Simulation summary

| compound | space group | case | expt. | theory | remark | result |
|---|---|---|---|---|---|---|
| Cu3AgRu2 | Amm2 | at 6 GPa | - | GGA-PBEsol | - | softest optical mode frequency at q = 0 (negative if unstable) 68.40 cm⁻¹ |
| LaGe2 | I41/amd | on the lattice of LaSi2 | - | MACE-MPA-0 (machine-learned potential) | - | softest optical mode frequency at q = 0 (negative if unstable) -41.87 cm⁻¹ |
| Au7V | Fm-3m | - | - | HSE | - | softest optical mode frequency at q = 0 (negative if unstable) 50.19 cm⁻¹ |
| Au4MnHf | C2/m | +4.5% shear strain between [010] and [100] | - | r²SCAN | - | softest optical mode frequency at q = 0 (negative if unstable) 64.40 cm⁻¹ |
| ordered ZnSe0.25Te0.75 | Pmm2 | - | - | PET-MAD-S 1.6+D3(BJ) (machine-learned potential) | - | softest optical mode frequency at q = 0 (negative if unstable) 51.49 cm⁻¹; average κ_L at room temperature 15.34 W m⁻¹ K⁻¹; Tr(κ_L)/3 at room temperature with zero isotopic mass variance 15.91 W m⁻¹ K⁻¹ |
| AlCuNiTi | F-43m | at 8 GPa | - | HSE | - | softest optical mode frequency at q = 0 (negative if unstable) 148.5 cm⁻¹ |
| CaZn2GaAl | Imm2 | - | - | MACE-MPA-0 (machine-learned potential) | - | softest optical mode frequency at q = 0 (negative if unstable) 84.68 cm⁻¹ |
| hcp Cd | P63/mmc | at 6 GPa | Cd (P63/mmc) at ambient pressure: resistivity = 6.9 μΩ cm (in the basal plane, heading says room temperature, text says near 0 C), resistivity = 7.79 μΩ cm (single crystal, along c, at normal temperature), electron–phonon coupling constant = 0.38 (by McMillan's formula, inverted McMillan formula from Tc and the Debye temperature) | GGA-PBEsol | doubtful: the k-mesh, or the interpolation on it, may be too coarse | softest optical mode frequency at q = 0 (negative if unstable) 61.25 cm⁻¹; phonon-limited basal-plane resistivity at room temperature 7.359 μΩ cm; c-axis electron-phonon resistivity at room temperature 4.343 μΩ cm; electron-phonon mass enhancement parameter λ 0.362; electronic MFP λ_e (T = 300 K) 18.99 nm |
| AlZn3Ni3 | R-3m | - | - | PET-OMat-S (machine-learned potential) | - | softest optical mode frequency at q = 0 (negative if unstable) 85.15 cm⁻¹ |
| Sr2CuZnO4 | P4/mmm | on the lattice of Ba2CuZnO4 | - | r²SCAN | - | softest optical mode frequency at q = 0 (negative if unstable) -50.57 cm⁻¹ |
| Zn3CuCa2 | R-3m | - | - | MACE-MPA-0 (machine-learned potential) | - | softest optical mode frequency at q = 0 (negative if unstable) 76.34 cm⁻¹ |
| ordered Ta1.5Nb2.5Pt | Amm2 | - | - | r²SCAN | - | softest optical mode frequency at q = 0 (negative if unstable) 51.29 cm⁻¹ |
| GeInF5 | C2/c | on the lattice of GeBiF5 | - | GGA-PBEsol | - | softest optical mode frequency at q = 0 (negative if unstable) -62.44 cm⁻¹; mean high-frequency relative permittivity 2.585; directionally averaged long-wavelength refractive index 1.608 |
| InIr2Ti | Fm-3m | - | - | GAM | - | softest optical mode frequency at q = 0 (negative if unstable) 111.6 cm⁻¹ |
| MnV3Ti2 | R-3m | - | - | HSE | - | softest optical mode frequency at q = 0 (negative if unstable) 176.2 cm⁻¹ |
| Zn5MgS3Se3 | P3m1 | +2.4% biaxial strain in the (0001) plane | - | r²SCAN | - | softest optical mode frequency at q = 0 (negative if unstable) 34.15 cm⁻¹; mean high-frequency relative permittivity 5.524; directionally averaged long-wavelength refractive index 2.350; Δn (n_e − n_o) -0.042 |